Computed values

With PBE+D3(BJ), we obtain for TiSSe [P-3m1] a cell volume per atom of 19.7 Å3/atom. Calculations on an orthorhombic perovskite strontium zirconium oxide(001) slab [Pnma] (film 11.5 angstroms in thickness) with DFT (PBEsol) yield a computed band-gap energy of 3.76 eV. With PBE+D4, we obtain for a CuAl(001) slab [Pmmn] (film 20.7 angstroms in thickness) a N(E) within ~0.2 eV of E_F of 0.320 states/eV per atom. Calculations on Sn3S2Se4 [R3] with PBE+D3(BJ) yield a cell volume per atom of 24.5 Å3/atom. Calculations on a L10 FeNi(110) slab [P4/mmm] (film 8.8 angstroms in thickness) with DFT (PBE) yield a net magnetization of 1.68 Bohr magnetons per atom. Calculations on TiCoNi2Al2 [Amm2] with EAM (force field) yield a cell volume per atom of 13.7 Å3/atom. With AM05, we obtain for a Na atom occupying a Zr lattice site in V2Zr [I41/amd] (+2.4% (001) epitaxial strain, dopant fraction 1/8) (remark: doubtful: it includes the strain energy of another functional's geometry) a ΔE_sub of 3.09 eV. With DFT (PBE), we obtain for NbTaScLaO8 [I-4] a cell volume per atom of 12.8 Å3/atom. Calculations on a (110) film of Ta (tantalum metal) (t ≈ 14 Å, outermost Ta atoms replaced with Fe) with DFT (PBEsol) yield a N(E) within ~0.2 eV of E_F of 1.258 states/eV per atom, a near-E_F spin polarization of -23.87 % and a maximum atom-resolved spin moment of 2.240 μB. Calculations on a Se atom occupying a S lattice site in NiS (nickel monosulfide) [P-3m1] (on 1 of 18 sublattice sites) with DFT (PBE) yield a N(E) within ~0.4 eV of E_F of 0.750 states/eV per atom. Calculations on Sb2Se2Te [R-3m] with r2SCAN+D4 yield a CBM effective mass of 0.11 m₀. With DFT (PBE), we obtain for a NiMgO2(11-20) slab [R-3m] (film 4.5 angstroms in thickness) a maximum atom-resolved spin moment of 1.220 μB. With r2SCAN meta-GGA, we obtain for a neutral Mn antisite on the As site in MnLiAs [P4/nmm] (24-atom supercell) a N(E) within ~0.4 eV of E_F of 0.259 states/eV per atom, a near-E_F spin polarization of 14.89 %, a net spin magnetisation per cell of 2.121 μB and a maximum atom-resolved spin moment of 3.921 μB. With DFT (PBE), we obtain for a Pt atom occupying a Cu lattice site in ordered CuIn0.5Ga0.5O2 [P-3m1] (on 1 of 8 sublattice sites) a net spin magnetisation per cell of 1 μB and a maximum atom-resolved spin moment of 0.196 μB. With DFT (PBEsol), we obtain for the (010) surface of NbW [Cmmm] (11.3 Å film) a γ_surf of 2.93 J/m^2. Calculations on B2 KCl [Pm-3m] with PET-OMAD-S (machine-learned potential) yield an E_f of -1.93 eV per atom. As measured, KCl (Fm-3m) has a formation enthalpy of -104.4 kcal/mol (from solid metal and gaseous halogen). With vdW-DF2, we obtain for a sheet of 2H-tungsten disulphide (3 ML) a harmonic mean of the directional hole effective masses of 0.758 m₀. With rVV10, we obtain for a sheet of CdGeSe3 [R3m] (2 ML) (remark: doubtful) a cleaving energy of 0.56 J/m^2. Calculations on the (110) surface of B2 FeRh [Pm-3m] (8.5 Å film) with DFT (PBE) yield a γ_surf of 1.91 J/m^2. Calculations on a sheet of CuSnO2 [P4mm] (1 layer) with DFT-LDA (remark: doubtful) yield a cleaving energy of 0.43 J/m^2. Calculations on the (111) facet of Co (cobalt metal) [Fm-3m] (film 16.2 angstroms in thickness) with DFT (PBE) yield a net magnetization of 1.66 Bohr magnetons per atom. With PET-MAD-S 1.6 (machine-learned potential), we obtain for ordered Sn0.25Si0.75 [Fmm2] a cell volume per atom of 24.8 Å3/atom. With DFT (PBEsol), we obtain for a neutral Al vacancy in AgCoAl [I4mm] (27-atom cell, from the pure elements) a formation energy of 2.45 eV. With r2SCAN meta-GGA, we obtain for a (110) film of CaAu2Cd (about 7 Å thick) (remark: doubtful) a N(E) within ~0.2 eV of E_F of 0.399 states/eV per atom. With RPBE, we obtain for a neutral Nb antisite on the W site in WNbO4 [Cmmm] (24-atom supercell) a N(E) within ~0.4 eV of E_F of 0.426 states/eV per atom. Calculations on InAlSc4N6 [Cmmm] with MACE-MPA-0 (machine-learned potential) yield a modulus of rigidity (Hill average) of 133.2 GPa, an E_Hill of 325.9 GPa and a frequency of the highest optical mode at Γ in the computed cell of 601.1 cm^-1. Calculations on AgAuNiPd [Cm] with SevenNet-l3i5 (machine-learned potential) yield a modulus of rigidity (Hill average) of 34.80 GPa, an E_Hill of 96.45 GPa and a Hill-averaged Poisson ratio of 0.386. With revPBE, we obtain for the (10-10) facet of sudburyite (palladium monoantimonide) (film 10.5 angstroms in thickness) a N(E) within ~0.2 eV of E_F of 0.628 states/eV per atom. Calculations on a hexagonal close-packed elemental silver(0001) slab (film 4.7 angstroms in thickness) with DFT (PBEsol) yield a work function φ of 4.71 eV. In experiments on Ag (Fm-3m), the work function is 4.7 eV (mean of literature values). Calculations on ScSbSeTe2 [R3m] with DFT-LDA yield a C13 of 21.50 GPa, a C33 of 57.54 GPa, a C44 of 24.91 GPa and a Hill-averaged Poisson ratio of 0.243. Calculations on TiO2 (titania) [P6222] with MACE-MPA-0+D3(BJ) (machine-learned potential) yield a cell volume per atom of 20.0 Å3/atom. Experiment gives TiO2 (P42/mnm) a volume of 10.41 Å³/atom (diffraction). With HSE06 hybrid DFT, we obtain for a B4 magnesia(11-20) slab (film 9.9 angstroms in thickness) a computed band-gap energy of 4.65 eV. In the lab, bulk MgO (rock-salt, Fm-3m) shows a band gap of 7.8 eV (approximate).